- Cs2NaTlF6 in Fm-3m, (110) surface: r²SCAN specific surface energy 0.39 J m⁻²
- TaVSi in Fmmm, no. 69, NSP calculation: r²SCAN mass per unit volume 9.77 g/cm3, crystal binding energy relative to isolated atoms 6.24 eV atom⁻¹, DOS(EF) 0.626 per eV per atom
- beta-NiZn in Pm-3m, no. 221: r²SCAN formation energy from the elements -0.24 eV atom⁻¹
- BaSrAlSbO6 in F-43m, no. 216: r²SCAN net spin moment 0.00 μ_B/atom
- Ba3AlSb3 in Cmce: diffusion Monte Carlo on cohesion (with LDA's fixed nodes, against r2SCAN) change in cohesive energy on going from DFT to diffusion QMC -0.06 eV atom⁻¹
- PrRhGe3 in I4mm, (112) surface: r²SCAN specific surface energy 1.03 J m⁻²
- LaCu3Fe4O12 in Im-3, no. 204: r2SCAN+U highest magnetic moment on any atom 3.92 μB, magnetization 0.00 T, min(E_non-FM) − EFM -186 meV per magnetic atom [experiment: ordered moment = 4 μB (for Fe, 50 K, neutron powder diffraction)]
- Ti5NbC3 in C2/m, no. 12: r²SCAN net spin moment 0.00 μ_B/atom
- Fe7Ni5 in C2/m, no. 12: r²SCAN highest magnetic moment on any atom 2.93 μB, magnetization 1.98 T, abs(P(EF)) 58 %, min(E_non-FM) − EFM 60 meV per magnetic atom
- NaLiCdO2 in P3m1, no. 156: r²SCAN mass per unit volume 4.69 g/cm3, energy relative to competing phases 20 meV per atom, crystal binding energy relative to isolated atoms 3.38 eV atom⁻¹
- AgMgF3 in R-3c, no. 167: r²SCAN formation energy from the elements -2.77 eV atom⁻¹
- Mg2MnFe3 in R-3m, no. 166, double counting: fixed, bands: pbesol, kelvin: 600: PBEsol+DMFT at 600 K with a fixed double counting DMFT magnetic-ion character of the band-edge states (lesser of the two edge values, 0 if there is no gap or a broad band defines it) 0.00 %, DMFT lasting moment m averaged over the Mn sites 2.96 μB
- CsVI3 in P63/mmc, no. 194: r2SCAN+rVV10 highest magnetic moment on any atom 2.61 μB, magnetization 0.00 T, min(E_non-FM) − EFM -80 meV per magnetic atom [experiment: ordered moment = 1.6 μB (CsNiCl3 type, for V, extrapolated to 0 K)]
- CaNi2O4 in Cmcm, no. 63: r2SCAN+DMFT at 600 K, paramagnetic maximum DMFT instantaneous local moment √⟨m_z²⟩ 1.38 μB, maximum persistent local moment μ_loc (one Cartesian component, paramagnetic DMFT) 0.85 μB, DMFT band gap in the paramagnetic phase 0.0 eV
- Sc3IrC4 in C2/m: r²SCAN atomic volume 11.6 Å3/atom [experiment: volume = 11.57 Å³/atom (diffraction)]
- NbV2O7 in Pa-3: r2SCAN+U formation energy from the elements -2.56 eV atom⁻¹